- rhombohedral Ti6CN6 (space group R-3): DFT-r2SCAN V/N 10.1 Å³/atom
- tetragonal WReGa (space group P4/nmm): DFT-r2SCAN V/N 14.9 Å³/atom
- LuOsGe (space group Pnma): DFT-r2SCAN V/N 17.9 Å³/atom
- rhombohedral La2SbP (space group R-3m): r²SCAN+rVV10 V/N 31.0 Å³/atom
- Th2UPt7 (space group I4/mmm): DFT-r2SCAN V/N 19.8 Å³/atom
- tetragonal Ni3B (space group I-4): DFT-r2SCAN V/N 9.1 Å³/atom [measured: Ni3B (Pnma): volume = 9.48 Å³/atom (293 K, diffraction)]
- β-Mo2N: r²SCAN+rVV10 V/N 11.9 Å³/atom [measured: volume = 11.76 Å³/atom (diffraction)]
- SrMo2N3 (space group P-6m2): DFT-r2SCAN V/N 11.4 Å³/atom
- monoclinic SrCdP2O7 (space group P2_1/c): DFT-r2SCAN V/N 13.7 Å³/atom
- hexagonal Laves phase CeOs2: DFT-PBE V/N 18.5 Å³/atom
- tetragonal BaPd2Ga2 (space group I4/mmm): DFT-PBEsol V/N 21.1 Å³/atom
- monoclinic Na3AlBr6 (space group C2): r²SCAN+rVV10 V/N 27.4 Å³/atom